[PET-OMAD-S+D3(BJ) (machine-learned potential)] CsKPdF6 (F-43m): bulk modulus B_0 = 19 GPa
[DFT (PBEsol)] Na3OCl (Pm-3m, No. 221), (111) in-plane biaxial strain of -2%: lowest optical phonon frequency at Γ (imaginary shown as negative) = 69.08 cm-1, mean high-frequency relative permittivity = 2.933, directionally averaged long-wavelength refractive index = 1.713, optical anisotropy Δn (n_e − n_o) = 0.002
[PET-OMat-S (machine-learned potential)] lanthanum silver oxysulfide (P3m1, No. 156), (0001) in-plane biaxial strain of -0.8%: strain energy = 1.661 meV atom⁻¹, average in-plane stress (σ_xx + σ_yy)/2 (tensile > 0) = -1.548 GPa
[r²SCAN+rVV10] BiY3O4Se2 (Amm2, No. 38), (010) in-plane biaxial strain of +0.5%: strain energy = 0.351 meV atom⁻¹, average in-plane stress (σ_xx + σ_yy)/2 (tensile > 0) = 0.901 GPa
[DFT (PBE)] ordered TiGe0.5Si1.5 (C222, No. 21): cell volume per atom = 14.7 Å^3/atom
[DFT (PBEsol)] CdZn3S4 (P3m1), -1% biaxial strain in the (0001) plane: cell volume per atom = 20.2 Å^3/atom
[DFT (PBEsol)] LiAg2Cl2Br (P3m1, No. 156): average electron effective mass = 0.29 mₑ
[DFT (LDA)] ordered ScIn0.5Ga0.5Se3 (R3, No. 146) (remark: doubtful: the gap is so narrow that the bands may be inverted): average electron effective mass = 0.39 mₑ
[WC] Al4CoRhNb2 (R-3m, No. 166), 12 GPa: magnetization M = 0.55 Bohr magnetons per atom
[PET-OMat-S (machine-learned potential)] Mn2MoSi (Fm-3m, No. 225) (remark: without LO-TO splitting): highest-frequency Γ mode without LO–TO splitting = 320 cm-1
[DFT (PBE)] Al2GaPAs2 (P3m1, No. 156), +2.25% (0001) biaxial strain, out-of-plane dimension fixed: strain energy = 11.64 meV atom⁻¹, average in-plane stress (σ_xx + σ_yy)/2 (tensile > 0) = 3.536 GPa
[DFT (PBE)] face-centered cubic palladium: density of states within about 0.2 eV of the Fermi energy = 2.232 states/eV per atom, ⟨v_F⟩ = 2.745 10⁵ m/s, G_Hill = 42.09 GPa, Young's modulus E in the Hill approximation = 116.5 GPa, elastic modulus C11 = 199.3 GPa, elastic modulus C12 = 152.9 GPa [lab value: shear modulus 48 GPa (fcc, 293 K), Young's modulus 123 GPa (polycrystal, conventional grain size), C11 234 GPa, C12 176 GPa (cubic, single crystal, 298 K, adiabatic)]
[SevenNet-l3i5 (machine-learned potential)] SnInNaO4 (Pmc2_1, No. 26): bulk modulus B_0 = 81 GPa
[MACE-MPA-0 (machine-learned potential)] PbSnFe2 (P-6m2, No. 187): G_Hill = 45.74 GPa, Young's modulus E in the Hill approximation = 118.3 GPa, elastic modulus C11 = 158.0 GPa, elastic modulus C12 = 81.88 GPa, elastic modulus C13 = 47.87 GPa, elastic modulus C33 = 187.3 GPa
[r²SCAN+D3(BJ)] YScAlN3 (P3m1): θ_D from the mean sound velocity = 744.1 K
[DFT (PBE)] Os (P63/mmc), at 5 GPa: cell volume per atom = 14.0 Å^3/atom [lab value: Os (P63/mmc) at ambient pressure: volume 13.99 Å³/atom (diffraction)]
[MACE-MPA-0 (machine-learned potential)] BiSc3O6 (R32, No. 155), R3 site ordering, fraction of unlike pairs = 38%: cell volume per atom = 13.1 Å^3/atom
[DFT (PBE)] In2Sc5YN8 (R3m, No. 160), +1.5% uniaxial deformation along [11-20]: calculated smallest valence-to-conduction band gap at the same k-point = 1.326 eV
[PBE+D3(BJ)] scandium(III) chloride (R-3, No. 148), (0001) in-plane biaxial strain of +4.5% (remark: doubtful): average electron effective mass = 7.32 mₑ
[DFT (PBE)] NiIrGe (P6_3/mmc, No. 194): cell volume per atom = 13.8 Å^3/atom
[MACE-MPA-0 (machine-learned potential)] Zr3CN2 (P-3m1, No. 164) (remark: without LO-TO splitting): highest-frequency Γ mode without LO–TO splitting = 548 cm-1
[PET-OMat-S (machine-learned potential)] LaNiCoGe2 (I-4m2): cell volume per atom = 17.5 Å^3/atom
[SCAN] rock-salt scandium mononitride, -2.4% uniaxial deformation along [110]: cell volume per atom = 11.2 Å^3/atom [lab value: unstrained ScN (Fm-3m): volume 11.39 Å³/atom (diffraction)]
[GFN1-xTB (tight binding)] AgCuCl2 (P3m1), +2.4% biaxial strain in the (0001) plane, other dimensions held: strain energy = 7.687 meV atom⁻¹, average in-plane stress (σ_xx + σ_yy)/2 (tensile > 0) = 2.095 GPa
[DFT (r2SCAN)] Nb2TaP3 (P-6m2, No. 187): G_Hill = 124.1 GPa, Young's modulus E in the Hill approximation = 307.9 GPa, elastic modulus C11 = 287.8 GPa, elastic modulus C12 = 115.5 GPa, elastic modulus C13 = 148.6 GPa, elastic modulus C33 = 423.7 GPa
[DFT (r2SCAN)] In3Cu5O4 (Cm), at 3 GPa: longest Cu bond length in the first coordination shell = 1.873 Å, volume strain ε_V = -3.709 %
[PET-OMat-S+D3(BJ) (machine-learned potential)] La2Se3 (R-3m): elastic modulus C44 = 9.95 GPa, Hill-averaged Poisson ratio = 0.317
[DFT (PBEsol)] Co3Ti3Ge2Si (P-62m, No. 189), (0001) in-plane biaxial strain of -4.5%: lattice strain perpendicular to the (0001) planes = 4.575 %
[DFT (PBEsol)] zinc-blende beryllium selenide, -1% uniaxial deformation along [110]: calculated E_gap = 2.36 eV [lab value: unstrained BeSe (F-43m): band gap 4.2 eV]
[DFT (PBEsol)] VTaC2 (P4/mmm, No. 123), 5 GPa: unit cell dimension a = 3.039 Å, c lattice constant = 4.278 Å, mass density = 10.76 g cm⁻³, mean nearest-neighbour (NN) spacing = 2.139 Å, mean distance between the vanadium site and the 6 closest atoms = 2.146 Å
[DFT (r2SCAN)] MgKP (P4/nmm, No. 129): lowest optical phonon frequency at Γ (imaginary shown as negative) = 107.9 cm-1, mean high-frequency relative permittivity = 5.342, directionally averaged long-wavelength refractive index = 2.311
[HSE06@PBE] β-tridymite silicon dioxide (P6_3/mmc, No. 194): calculated E_gap = 7.21 eV [lab value: SiO2 (phase not stated): band gap 8.6 eV (bulk)]